Relaxed structures from a DFT study of interstitial Pt in MoTe2 (P63/mmc)

They can include metastable forms and reference structures, such as a clean host or a free molecule. Learned potentials proposed many of the starting structures, and made any amorphous part.

A periodic cell (Mo18PtTe36, charge -2), relaxed in HSE06:
55
Lattice="10.6266 0 0 5.3133 9.2029 0 0 0 14.1809" pbc="T T T"
Te 1.777 1.03 1.814
Te 5.32 1.048 1.832
Te 8.855 1.028 1.815
Te 3.565 4.09 1.836
Te 10.626 4.088 1.816
Te 5.311 7.165 1.812
Te 8.845 7.165 1.818
Te 12.4 7.167 1.835
Te 7.068 4.085 1.865
Mo 10.622 2.046 3.593
Mo 3.568 2.059 3.638
Mo 8.863 5.117 3.596
Mo 12.401 5.09 3.592
Mo 7.08 8.183 3.596
Mo 10.604 8.201 3.592
Mo 14.175 8.189 3.6
Mo 7.064 2.044 3.65
Mo 5.301 5.096 3.652
Te 12.388 7.158 5.345
Te 1.77 1.029 5.365
Te 5.313 1.019 5.4
Te 8.869 1.026 5.378
Te 3.539 4.095 5.401
Te 7.097 4.101 5.393
Te 10.629 4.094 5.364
Te 5.32 7.171 5.378
Te 8.859 7.161 5.365
Te 3.551 2.045 8.829
Te 7.081 2.042 8.809
Te 10.62 2.032 8.796
Te 5.31 5.109 8.811
Te 8.842 5.102 8.781
Te 12.4 5.108 8.773
Te 7.071 8.177 8.796
Te 10.626 8.183 8.775
Te 14.169 8.174 8.809
Mo 10.638 4.107 10.522
Mo 12.372 7.143 10.536
Mo 8.875 7.159 10.524
Mo 1.764 1.013 10.574
Mo 5.335 1.001 10.582
Mo 8.859 1.02 10.578
Mo 3.538 4.114 10.582
Mo 7.076 4.086 10.578
Mo 5.318 7.157 10.582
Te 3.539 2.036 12.339
Te 8.87 5.117 12.31
Te 12.375 5.113 12.338
Te 10.619 8.155 12.342
Te 7.095 2.038 12.356
Te 10.628 2.038 12.362
Te 5.314 5.114 12.358
Te 7.084 8.175 12.36
Te 14.162 8.173 12.359
Pt -0.001 0 14.178

A periodic cell (Mo18PtTe36, charge -1, net moment 1 μB), relaxed in HSE06:
55
Lattice="10.6266 0 0 5.3133 9.2029 0 0 0 14.1809" pbc="T T T"
Te 1.769 1.026 1.827
Te 5.318 1.043 1.83
Te 8.861 1.028 1.825
Te 3.557 4.09 1.832
Te 7.075 4.089 1.85
Te 10.627 4.087 1.817
Te 5.316 7.167 1.825
Te 8.846 7.168 1.818
Te 12.407 7.169 1.825
Mo 7.066 2.046 3.633
Mo 10.621 2.05 3.601
Mo 3.558 2.055 3.624
Mo 5.303 5.096 3.633
Mo 8.861 5.118 3.592
Mo 12.398 5.102 3.589
Mo 7.085 8.18 3.603
Mo 10.615 8.192 3.588
Mo 14.17 8.185 3.603
Te 1.772 1.029 5.369
Te 5.312 1.02 5.386
Te 8.861 1.027 5.376
Te 3.537 4.094 5.387
Te 7.096 4.1 5.383
Te 10.63 4.099 5.364
Te 5.317 7.164 5.375
Te 8.864 7.161 5.364
Te 12.391 7.159 5.351
Te 3.548 2.043 8.823
Te 7.075 2.042 8.81
Te 10.622 2.039 8.799
Te 5.31 5.104 8.81
Te 8.843 5.103 8.791
Te 12.402 5.109 8.787
Te 7.078 8.176 8.798
Te 10.627 8.182 8.789
Te 14.167 8.174 8.806
Mo 10.637 4.107 10.541
Mo 8.873 7.157 10.541
Mo 1.769 1.018 10.571
Mo 5.324 1.01 10.587
Mo 8.855 1.023 10.571
Mo 3.541 4.101 10.585
Mo 7.078 4.085 10.582
Mo 12.382 7.148 10.55
Mo 5.318 7.153 10.573
Te 3.532 2.034 12.349
Te 10.624 2.035 12.35
Te 8.864 5.113 12.325
Te 12.383 5.112 12.342
Te 7.079 8.175 12.349
Te 10.622 8.159 12.344
Te 14.171 8.178 12.347
Te 7.093 2.035 12.357
Te 5.312 5.116 12.357
Pt 0 0 14.178

A periodic cell (Mo18PtTe36, charge +2), relaxed in DD-RSH-CAM with forces of up to 0.11 eV/Å left:
55
Lattice="10.6266 0 0 5.3133 9.2029 0 0 0 14.1809" pbc="T T T"
Pt 3.54 2.039 0.534
Te 12.405 7.163 1.747
Te 1.619 0.941 1.786
Te 5.463 0.949 1.775
Te 8.855 1.031 1.76
Te 7.097 4.103 1.762
Te 10.628 4.102 1.758
Te 3.547 4.252 1.782
Te 5.314 7.159 1.759
Te 8.861 7.16 1.755
Mo 3.532 2.032 3.443
Mo 7.11 2.067 3.536
Mo 10.582 2.063 3.54
Mo 5.341 5.124 3.535
Mo 8.862 5.117 3.517
Mo 12.366 5.134 3.535
Mo 7.077 8.132 3.537
Mo 10.63 8.14 3.531
Mo 14.161 8.175 3.53
Te 1.786 1.03 5.267
Te 5.293 1.031 5.262
Te 8.848 1.015 5.332
Te 3.54 4.062 5.263
Te 7.108 4.104 5.323
Te 10.617 4.103 5.326
Te 8.863 7.146 5.323
Te 5.304 7.153 5.332
Te 12.404 7.16 5.334
Te 12.375 5.125 8.849
Te 10.627 8.156 8.849
Te 3.544 2.046 8.922
Te 7.102 2.06 8.853
Te 10.608 2.052 8.851
Te 5.336 5.122 8.853
Te 8.859 5.116 8.944
Te 7.08 8.161 8.851
Te 14.166 8.177 8.928
Mo 1.69 0.977 10.636
Mo 5.406 0.968 10.637
Mo 3.542 4.199 10.637
Mo 8.857 1.073 10.669
Mo 7.048 4.07 10.681
Mo 10.68 4.063 10.678
Mo 5.358 7.133 10.669
Mo 12.355 7.133 10.667
Mo 8.857 7.221 10.679
Te 3.543 2.045 12.205
Te 8.858 5.111 12.399
Te 14.163 8.173 12.394
Te 7.082 2.028 12.453
Te 10.624 2.024 12.453
Te 5.301 5.115 12.456
Te 12.403 5.118 12.458
Te 7.066 8.185 12.454
Te 10.636 8.178 12.458

A periodic cell (Mo18PtTe36, charge +1, net moment 1 μB), relaxed in DD-RSH-CAM with forces of up to 0.11 eV/Å left:
55
Lattice="10.6266 0 0 5.3133 9.2029 0 0 0 14.1809" pbc="T T T"
Pt 3.527 2.034 0.546
Te 1.602 0.93 1.805
Te 5.475 0.947 1.798
Te 8.854 1.032 1.811
Te 7.099 4.102 1.812
Te 10.623 4.099 1.807
Te 3.553 4.267 1.796
Te 5.315 7.156 1.808
Te 8.858 7.156 1.805
Te 12.403 7.162 1.801
Mo 3.532 2.036 3.458
Mo 7.11 2.067 3.594
Mo 10.585 2.064 3.597
Mo 5.341 5.121 3.592
Mo 8.861 5.117 3.578
Mo 12.371 5.127 3.586
Mo 7.078 8.134 3.594
Mo 10.626 8.145 3.584
Mo 14.163 8.176 3.582
Te 1.803 1.04 5.302
Te 5.277 1.041 5.298
Te 3.541 4.046 5.3
Te 8.851 1.016 5.379
Te 7.105 4.103 5.376
Te 10.623 4.102 5.375
Te 5.305 7.154 5.378
Te 8.863 7.153 5.373
Te 12.403 7.158 5.376
Te 10.612 2.047 8.808
Te 7.096 2.053 8.81
Te 5.328 5.117 8.81
Te 12.384 5.121 8.806
Te 7.079 8.164 8.807
Te 10.629 8.163 8.807
Te 3.543 2.045 8.883
Te 8.859 5.114 8.888
Te 14.168 8.178 8.879
Mo 1.698 0.98 10.593
Mo 5.394 0.975 10.598
Mo 8.857 1.073 10.618
Mo 7.05 4.07 10.622
Mo 10.676 4.065 10.621
Mo 3.542 4.187 10.597
Mo 5.357 7.133 10.618
Mo 12.359 7.135 10.614
Mo 8.857 7.217 10.622
Te 3.539 2.043 12.204
Te 7.082 2.036 12.407
Te 10.626 2.032 12.406
Te 5.308 5.114 12.408
Te 8.858 5.113 12.353
Te 12.398 5.12 12.41
Te 7.072 8.184 12.407
Te 10.635 8.176 12.41
Te 14.165 8.176 12.351

A periodic cell (Mo18PtTe36), relaxed in DD-RSH-CAM:
55
Lattice="10.6266 0 0 5.3133 9.2029 0 0 0 14.1809" pbc="T T T"
Pt 3.519 2.025 0.55
Te 1.584 0.919 1.805
Te 5.487 0.946 1.8
Te 8.852 1.032 1.832
Te 7.103 4.102 1.83
Te 10.621 4.097 1.828
Te 3.558 4.275 1.797
Te 5.316 7.152 1.832
Te 8.857 7.154 1.827
Te 12.4 7.159 1.827
Mo 3.53 2.036 3.46
Mo 7.111 2.07 3.623
Mo 10.585 2.064 3.623
Mo 5.346 5.12 3.619
Mo 8.861 5.118 3.606
Mo 12.372 5.126 3.608
Mo 7.078 8.135 3.621
Mo 10.627 8.148 3.609
Mo 14.163 8.176 3.605
Te 1.811 1.046 5.312
Te 5.269 1.049 5.308
Te 3.542 4.038 5.308
Te 8.851 1.017 5.399
Te 7.105 4.104 5.397
Te 10.627 4.101 5.393
Te 5.306 7.155 5.398
Te 8.863 7.158 5.392
Te 12.401 7.158 5.392
Te 3.543 2.045 8.848
Te 7.095 2.05 8.8
Te 10.612 2.047 8.799
Te 5.324 5.118 8.8
Te 12.387 5.12 8.798
Te 7.078 8.165 8.797
Te 10.629 8.166 8.797
Te 14.167 8.177 8.849
Te 8.858 5.114 8.853
Mo 1.719 0.992 10.572
Mo 5.373 0.989 10.577
Mo 8.858 1.054 10.598
Mo 7.066 4.08 10.598
Mo 10.66 4.076 10.598
Mo 3.543 4.161 10.578
Mo 5.342 7.144 10.597
Mo 12.373 7.144 10.594
Mo 8.859 7.196 10.598
Te 3.538 2.042 12.222
Te 14.166 8.176 12.349
Te 7.082 2.04 12.381
Te 10.629 2.035 12.38
Te 5.311 5.113 12.381
Te 8.858 5.113 12.351
Te 12.398 5.117 12.384
Te 7.077 8.184 12.381
Te 10.632 8.177 12.384

A periodic cell (Mo18PtTe36, charge -2), relaxed in DD-RSH-CAM:
55
Lattice="10.6266 0 0 5.3133 9.2029 0 0 0 14.1809" pbc="T T T"
Te 1.78 1.031 1.816
Te 5.321 1.048 1.828
Te 8.853 1.029 1.817
Te 3.565 4.09 1.832
Te 10.626 4.088 1.812
Te 5.311 7.162 1.814
Te 8.844 7.165 1.814
Te 12.401 7.168 1.831
Te 7.069 4.086 1.861
Mo 10.622 2.046 3.595
Mo 3.569 2.06 3.639
Mo 8.864 5.117 3.597
Mo 12.401 5.09 3.592
Mo 7.08 8.183 3.599
Mo 10.604 8.201 3.592
Mo 14.175 8.189 3.603
Mo 7.062 2.045 3.651
Mo 5.301 5.094 3.653
Te 1.771 1.029 5.371
Te 5.313 1.019 5.404
Te 8.868 1.027 5.383
Te 3.54 4.096 5.405
Te 7.098 4.101 5.398
Te 10.629 4.094 5.369
Te 5.32 7.17 5.384
Te 8.859 7.16 5.37
Te 12.388 7.158 5.35
Te 3.552 2.045 8.824
Te 7.08 2.042 8.804
Te 10.619 2.033 8.79
Te 5.31 5.108 8.806
Te 8.841 5.101 8.776
Te 12.399 5.107 8.768
Te 7.071 8.176 8.79
Te 10.626 8.183 8.77
Te 14.168 8.174 8.804
Mo 10.638 4.109 10.522
Mo 12.371 7.142 10.536
Mo 8.877 7.158 10.523
Mo 1.765 1.014 10.572
Mo 5.336 1.001 10.582
Mo 8.859 1.02 10.576
Mo 3.538 4.114 10.582
Mo 7.075 4.085 10.578
Mo 5.318 7.157 10.579
Te 3.539 2.035 12.342
Te 8.869 5.117 12.313
Te 12.375 5.112 12.343
Te 10.619 8.155 12.346
Te 7.095 2.037 12.36
Te 10.629 2.041 12.36
Te 5.313 5.114 12.362
Te 7.087 8.174 12.358
Te 14.159 8.172 12.358
Pt -0.001 0 14.178

A periodic cell (Mo18PtTe36, charge -1, net moment 1 μB), relaxed in DD-RSH-CAM:
55
Lattice="10.6266 0 0 5.3133 9.2029 0 0 0 14.1809" pbc="T T T"
Te 1.772 1.028 1.828
Te 5.318 1.044 1.826
Te 8.857 1.03 1.826
Te 3.557 4.091 1.828
Te 7.076 4.09 1.847
Te 10.627 4.087 1.813
Te 5.316 7.164 1.826
Te 8.846 7.168 1.813
Te 12.407 7.169 1.822
Mo 7.064 2.047 3.635
Mo 10.621 2.05 3.602
Mo 3.559 2.056 3.626
Mo 5.302 5.093 3.636
Mo 8.862 5.119 3.592
Mo 12.398 5.102 3.589
Mo 7.085 8.181 3.605
Mo 10.615 8.193 3.588
Mo 14.169 8.185 3.605
Te 1.773 1.03 5.375
Te 5.312 1.02 5.391
Te 8.862 1.027 5.381
Te 3.537 4.094 5.393
Te 7.098 4.101 5.389
Te 10.63 4.099 5.369
Te 5.318 7.163 5.38
Te 8.865 7.162 5.369
Te 12.391 7.159 5.356
Te 3.548 2.043 8.819
Te 7.074 2.041 8.805
Te 10.622 2.039 8.794
Te 5.309 5.104 8.806
Te 8.842 5.102 8.785
Te 12.402 5.108 8.781
Te 7.078 8.175 8.793
Te 10.627 8.183 8.783
Te 14.167 8.173 8.8
Mo 10.637 4.11 10.539
Mo 12.38 7.147 10.548
Mo 8.875 7.156 10.539
Mo 1.77 1.018 10.569
Mo 5.325 1.01 10.587
Mo 8.855 1.022 10.569
Mo 3.542 4.101 10.585
Mo 7.077 4.084 10.582
Mo 5.318 7.154 10.572
Te 10.623 2.039 12.348
Te 8.864 5.113 12.328
Te 12.383 5.112 12.346
Te 7.082 8.173 12.348
Te 10.621 8.159 12.348
Te 14.167 8.175 12.346
Te 3.532 2.034 12.352
Te 7.093 2.035 12.361
Te 5.312 5.116 12.362
Pt 0 0 14.178
